DFT results

With DFT (PBEsol), we obtain for the MgTiNi2Bi2 (11-20) surface in R3m (film thickness 8.6 Å) (remark: doubtful: the gap is so narrow that the bands may be crossed or inverted) a computed band gap of 0.09 eV.
With DFT (PBEsol), we obtain for Cs2AgAuI3Cl3 in Fmm2 (remark: doubtful) a hole mass (harmonic mean over directions) of 1.145 m_e.
With DFT (r2SCAN), we obtain for Sn substituting for Ga (site 4 of 6) in Ga2PAs in P3m1 (1 in 18) a lattice constant a of 3.967 Å, a lattice constant c of 19.29 Å, a mean distance from the doped site to its 4 nearest neighbours of 2.545 Å and a change in volume per atom of 2.072 %.
As measured, C (graphene, P63/mmc) has a work function of 4.34 eV (monolayer, film). With DFT (r2SCAN), we obtain for an atomically thin sheet of C in R-3m (number of layers: 2) (remark: doubtful) a work function of 4.34 eV.
Calculations on Ga incorporated on the Si sublattice (next to 1 Hf, 2 Si, 4 Ti and 2 Zr) in ordered Hf0.25Zr0.25Ti0.5Si in P-1 (on 1 of 16 sublattice sites) with r2SCAN+D3(BJ)-ATM (remark: doubtful: it includes the strain energy of another functional's geometry) yield a substitution energy of 0.45 eV.
Calculations on Pb9Cd3Se4S2Te6 in C2/m with DFT (r2SCAN) yield a computed band gap of 0.82 eV.
With DFT (r2SCAN), we obtain for a neutral Al-on-Ga antisite defect (site 2 of 2) in ordered In0.375Ga0.25Al0.375N in P3m1 (48 atoms per supercell) a mean outward shift of the defect site's first shell of neighbours of -0.054 Å and a largest shift of a host atom of 0.061 Å.
Calculations on ScYN2 in C2 with DFT (PBE) yield a shear modulus (Hill average) of 129.3 GPa and a Young's modulus (Hill average) of 310.9 GPa.
With PBEsol+D3(BJ), we obtain for Zn2AsBr in R3m a volume of 23.8 Å³ per atom.
With DFT (r2SCAN), we obtain for Ga substituting for Ge (4-fold site) in LaRhGe3 in I4mm (1 in 15) a substitution energy of -0.14 eV.
With CHGNet 0.3.0 (machine-learned potential), we obtain for the (010) surface of In3GaP4 in Cm (4.1 Å film) a surface energy of 0.21 J/m².
Calculations on AlBP2 in P-4m2 with DFT (PBE) yield a density of 2.586 g/cm³, a mean distance to the nearest neighbour of 2.126 Å, a mean distance from B to its 4 nearest neighbours of 2.060 Å and a mean distance from Al to its 4 nearest neighbours of 2.324 Å.
As measured, CuGaSe2 (I-42d) has an electron affinity of 4 eV. With DFT (LDA), we obtain for the chalcopyrite CuGaSe2 (110) surface in I-42d (film thickness 7.8 Å) an electron affinity of 4.20 eV.
With optB88-vdW, we obtain for the (11-20) surface of NiCu in P-6m2 (4.9 Å film) (remark: doubtful) a net moment of 0.17 μB per atom.
Calculations on the ordered Hf0.5Ti0.5Si (010) surface in P2_1/m (film thickness 3.7 Å) with DFT (PBE) yield a mean distance to the nearest neighbour of 2.547 Å, a distance between the film's outermost nuclei of 2.152 Å and a shortest distance between two atoms of 2.421 Å.
Calculations on the ordered Mg0.25Cd0.25Zn0.5S (11-20) surface in P3m1 (film thickness 9.8 Å) with DFT (PBEsol) yield an electron affinity of 3.79 eV.
With DFT (r2SCAN), we obtain for the ordered In0.5Ga0.5As (11-20) surface in P3m1 (film thickness 6.2 Å) an ionization potential of 5.46 eV.
With revPBE, we obtain for As incorporated on the Si sublattice (next to 4 Si and 8 Ti) in Ti4AlSi3 in I4/mmm (8.33% As substitution) a density of states within about 0.4 eV of the Fermi level of 0.643 states/eV per atom.
With DFT (PBE), we obtain for ordered Al0.5In0.5P0.5Sb0.5 in Cm a hole mass (harmonic mean over directions) of 0.123 m_e, a shear modulus (Hill average) of 29.78 GPa, a Young's modulus (Hill average) of 75.46 GPa, a highest zone-centre vibration of the computed cell of 398.2 cm⁻¹, an energy of mixing from In2PSb and Al2PSb in the Cm structure of 18.87 meV/atom and a Poisson's ratio (Hill average) of 0.267.
With DFT (LDA), we obtain for the ordered CsMg0.5Cd0.5Br3 (10-10) surface in P-3m1 (film thickness 13.1 Å) an ionization potential of 6.03 eV.
With PBE+D3(BJ), we obtain for In3AlGa2S2Se4 in Cm an energy of formation of -0.55 eV per atom.
Calculations on the ordered Zr0.5Ti0.5Si (010) surface in P2_1/m (film thickness 3.7 Å) with PW91 (remark: doubtful: it includes the strain energy of another functional's geometry) yield a surface energy of 1.80 J/m².
With DFT (r2SCAN), we obtain for Ir2PtPd2Ni3Si4 in Pm (remark: doubtful: it includes the strain energy of another functional's geometry) an energy of mixing from Pt3Pd2Ni3Si4 and Ir3Pd2Ni3Si4 in the Pm structure of -9.959 meV/atom.
Calculations on the (001) surface of CdO in Fm-3m (21.2 Å film) with PBE+D3(BJ) (remark: doubtful) yield a work function of 4.87 eV.